Formula, Space group, System, Functional, Remark, Result, experimental value
In2AlAs2Sb, Imm2, -2% uniaxial strain along [001], PET-OMAD-S (machine-learned potential), -, V/N 28.2 Å³/atom, -
HfGeSi4N8, #160, ε_biax = -1% in the (10-10) plane, optB88-vdW, -, computed band gap 1.71 eV, -
h-BN, P63/mmc, -, GW (G₀W₀@PBE), -, computed direct band gap 5.147 eV, "BN (hexagonal (h-BN), P63/mmc): smallest direct gap = 6.4 eV (film, 300 K, photocurrent spectroscopy)"
W2MoC3, P-6m2, -1% uniaxial strain along [11-20], PET-OMat-S (machine-learned potential), -, V/N 10.5 Å³/atom, -
Si2GeSn, #156, "uniaxial strain ∥ [1-100]: -2.25%, transverse dimensions constant", PBEsol, without LO-TO splitting, highest optical phonon frequency at Γ 450 cm^-1, -
TaMo5, P2/m, -, PET-OMAD-S (machine-learned potential), -, B0 246 GPa, -
alpha-quartz-type CO2, -, -, HSE06@PBE, -, computed band gap 8.47 eV, -
cubic TiPbO3, -, -, PBE, -, lowest zone-center optical phonon frequency (negative if imaginary) -181.3 cm^-1; average ε∞ 8.534, TiPbO3 (P4mm): electronic permittivity = 7 (300 K)
KNaSe, P4/nmm, -, PET-MAD-S 1.6+D3(BJ) (machine-learned potential), -, lowest zone-center optical phonon frequency (negative if imaginary) 83.69 cm^-1, -
Ga3InSb4, #160, at a pressure of 4 GPa, PBE, -, computed band gap 0.00 eV, "Ga0.75In0.25Sb (alloy, F-43m) at ambient pressure: band gap = 0.5 eV (polycrystal, 300 K, electrical and optical)"
GaInP2, #156, under uniaxial strain of +2% in the [0001] direction, PBEsol+D3(BJ), -, "E(ε) − E(0) 4.001 meV atom⁻¹; σ (uniaxial, tension positive) 2.892 GPa", -
TiZrSr2O6, #87, ε_biax = +1.5% in the (100) plane, PBEsol, -, computed direct band gap 2.612 eV, -
2H-AlCuO2, -, ε_biax = +1% in the (0001) plane, PBEsol, -, computed direct band gap 2.487 eV, -
SiGe, #8, ε_biax = +1.2% in the (001) plane, Tersoff (force field), -, V/N 21.6 Å³/atom, -
SiC, #216, fixed GeC cell, LDA, -, B0 135 GPa, "unstrained SiC (β (3C), F-43m): bulk modulus = 225 GPa (298 K, from elastic constants)"
RbAsF6, #148, -, PBE, -, B0 9 GPa, -